First-principles data

Q: What does rSCAN give for a sheet of H3OBr?
A: The calculated minimum vertical band gap is 5.973 eV.

Task: estimate the DFT-PBE result for shandite-type Ni3Sn2S2 in R-3m (at 5 GPa).
Answer: D(E) averaged from about 0.2 eV below to about 0.2 eV above E_F 0.477 states/eV per atom

Q: What does DFT-PBEsol give for LaSO in No. 64 (uniaxial strain ∥ [100]: +0.75%) (remark: without LO-TO splitting)?
A: The ω_max(Γ) is 502 cm⁻¹.
As measured, unstrained LaSO (Cmce) has a highest zone-centre phonon of 498 cm⁻¹ (powder, Raman).

Q: What does revTPSS give for Nb2GeS in No. 44 (remark: doubtful: it includes the strain energy of another functional's geometry)?
A: The formation energy from the elements is -0.75 eV/atom.

Q: What does LDA (VWN) give for ZrCo2 in No. 227 (ε_biax = +1.5% in the (001) plane)?
A: The D(E) averaged from about 0.2 eV below to about 0.2 eV above E_F is 1.262 states/eV per atom.

Task: estimate the DFT-PBE result for SrZrO3 in Imma (-2.4% biaxial strain in the (001) plane).
Answer: cell volume per atom 13.7 Å³/atom
Experiment gives unstrained SrZrO3 (Pnma) a volume of 13.79 Å³/atom (diffraction).

Task: estimate the DFT-PBEsol result for ordered Cs0.5K0.5Cl in No. 166 (under an applied pressure of 4 GPa).
Answer: unit-cell edge length a 4.326 Å, lattice constant c 22.29 Å, calculated density 3.350 g/cm³, average nearest-neighbor distance 3.051 Å, shortest center-to-vertex distance in the Cs coordination polyhedron 3.252 Å and maximum first-shell bond length around cesium 3.252 Å

Q: What does PBE+D3+SOC give for Hg4SSeTe2 in Pm (at 1.5 GPa) (remark: doubtful: the gap is so narrow that the bands may be crossed or inverted)?
A: The calculated minimum vertical band gap is 0.103 eV.

Task: estimate the rigid-ion Morse (force field) result for ordered BaZr0.5Ti0.5O3 in No. 99 (remark: doubtful).
Answer: cell volume per atom 13.8 Å³/atom

Task: estimate the DFT-r2SCAN result for zinc blende ZnS in No. 216.
Answer: E − E(P63mc) -0.52 meV/atom

Q: What does MACE-MPA-0 (machine-learned potential) give for 3C-SiC in F-43m (+3.6% uniaxial strain along [110])?
A: The cell volume per atom is 10.8 Å³/atom.
Experimentally, unstrained SiC (F-43m) has a volume of 10.35 Å³/atom (diffraction).

Task: estimate the PBE+U result for Ca5Fe2V3O14 in No. 1.
Answer: calculated k-mesh bandgap (can be wider than the actual bandgap, values under 0.1 eV given as 0) 1.85 eV

Task: estimate the SevenNet-l3i5 (machine-learned potential) result for ordered Cd0.8Zn0.2O in No. 166 (remark: without LO-TO splitting).
Answer: ω_max(Γ) 433 cm⁻¹

Task: estimate the DFT (LDA) result for a 2D form of ordered PtS0.5Te0.5 (uniaxial strain ε_xx = +0.5%, x ∥ shortest lattice vector) (remark: doubtful).
Answer: workfunction 4.81 eV

Task: estimate the DFT-PBE result for GeSiN2O in No. 8.
Answer: unit-cell edge length a 10.27 Å, length of lattice vector b 3.004 Å, lattice constant c 4.818 Å, calculated density 3.643 g/cm³ and average nearest-neighbor distance 1.712 Å

Q: What does WC give for BaCuRuAs2 in No. 119 (ε_biax = +1.5% in the (001) plane)?
A: The D(E) averaged from about 0.2 eV below to about 0.2 eV above E_F is 0.699 states/eV per atom.

Q: What does DFT-PBE give for Ta3Co5C2 in No. 127?
A: The unit-cell edge length a is 9.073 Å and the lattice constant c is 2.786 Å.

Task: estimate the DFT-PBEsol result for NaMoO3 in No. 167 (+1% (0001) biaxial strain, out-of-plane dimension fixed).
Answer: D(E) averaged from about 0.2 eV below to about 0.2 eV above E_F 0.215 states/eV per atom

Task: estimate the DFT-PBEsol result for Ba2SrIrO6 in No. 225.
Answer: magnetic moment 0.26 μB per atom

Task: estimate the DFT (LDA) result for ordered Zr0.5Ti0.5SSe in No. 156 (ε_biax = -3% in the (0001) plane).
Answer: strain energy 16.35 meV/atom and ⟨σ_∥⟩ (tension positive) -4.671 GPa

Q: What does SevenNet-0 (machine-learned potential) give for TiZrC2 in P4/mmm?
A: The B_0 is 251 GPa.

Task: estimate the TPSS result for TiBrCl in No. 129.
Answer: largest on-site spin moment 1.703 Bohr magnetons

Q: What does HSE06@PBE give for Sr2SiCO6 in No. 155?
A: The calculated electronic band gap is 5.13 eV.

Q: What does HSE06@PBE give for barium aluminum tantalate in No. 123 (using the Sr2AlTaO6 cell parameters)?
A: The calculated electronic band gap is 2.72 eV.

Task: estimate the DFT-PBE result for Au3In2Sb in C2/m.
Answer: calculated density 11.51 g/cm³, average nearest-neighbor distance 2.921 Å, unit-cell edge length a 8.878 Å, length of lattice vector b 5.327 Å, lattice constant c 5.853 Å and conventional unit cell angle β 100.8 deg

Task: estimate the MACE-MPA-0 (machine-learned potential) result for Fe2Co2PtNi in No. 99 (ε_biax = -1.2% in the (001) plane).
Answer: cell volume per atom 12.2 Å³/atom

Q: What does DFT-r2SCAN give for CuZnS2 in No. 156 (remark: without LO-TO splitting)?
A: The ω_max(Γ) is 327 cm⁻¹.

Q: What does WC give for Cr5B2Si in I4/mcm (remark: doubtful: it includes the strain energy of another functional's geometry)?
A: The formation energy from the elements is -0.41 eV/atom.

Task: estimate the rev-vdW-DF2 result for Ti2SSe2Te in P3m1 (-3% biaxial strain in the (0001) plane).
Answer: unit-cell edge length a 3.378 Å, lattice constant c 13.13 Å, calculated density 5.291 g/cm³, average nearest-neighbor distance 2.541 Å, shortest center-to-vertex distance in the Te coordination polyhedron 2.815 Å and maximum first-shell bond length around tellurium 2.815 Å

Task: estimate the DFT-PBE result for delta′-dititanium nitride in No. 141 (ε_biax = -1.5% in the (001) plane).
Answer: cell volume per atom 12.5 Å³/atom
In the lab, unstrained Ti2N (I41/amd) shows a volume of 12.58 Å³/atom (diffraction).

Q: What does DFT (LDA) give for Cd2Hg2ZnTe5 in Imm2?
A: The formation energy from the elements is -0.20 eV/atom.

Task: estimate the PET-MAD-S 1.6 (machine-learned potential) result for AgLuS2 in No. 166 (remark: without LO-TO splitting).
Answer: ω_max(Γ) 281 cm⁻¹